Compound	Symmetry	System	observed	Theory	Remark	Result
Hf4CuZn	P4/mcc	(101) facet, 7.9 Å film	-	PET-OMat-S (machine-learned potential)	-	γ_surf 1.67 J m-2
RuCu4Al10	I4/mmm	Ge_{Al} defect (site 1 of 3), 1 in 20	-	HSE06	-	density of states within about 0.4 eV of the Fermi energy 0.292 states/eV per atom
Cu2RhSe4	P2/m	-	-	PET-OMat-S (machine-learned potential)	-	enthalpy of formation -0.26 eV/atom
RbAuS2	P4/mbm	(100) surface, 15.3 Å film	-	HSE12s	-	ionization potential 6.16 eV
ZrTiTa2N4	Pmm2	neutral Ta_{Ti} defect, 32-atom cell	-	HSE06	-	density of states within about 0.4 eV of the Fermi energy 0.270 states/eV per atom
KRhSe2	R3m	(11-20) surface, 7.7 Å film	-	WC	-	theoretical band gap 0.36 eV
MgTl2SiTe4	I-42m	(100) facet, 8.3 Å film	-	HISS	-	theoretical band gap 1.59 eV
Ag9PdCu6	Pm	close pair	-	EAM (force field)	-	defect–defect interaction energy (negative if attractive) -0.084 eV
GeSe	Amm2	-	-	OFR2	-	density of states within about 0.4 eV of the Fermi energy 0.099 states/eV per atom
Sc4SbS2	Cmcm	-	-	vdW-DF-cx	doubtful: it includes the strain energy of another functional's geometry	enthalpy of formation -1.60 eV/atom
Mo3CAs	Cmcm	-	-	GGA-PBEsol	-	enthalpy of formation -0.15 eV/atom
GeTe	Pnma	-	GeTe (Fm-3m): volume = 27.16 Å³/atom (diffraction)	rev-vdW-DF2	-	V/N 26.7 Å³ per atom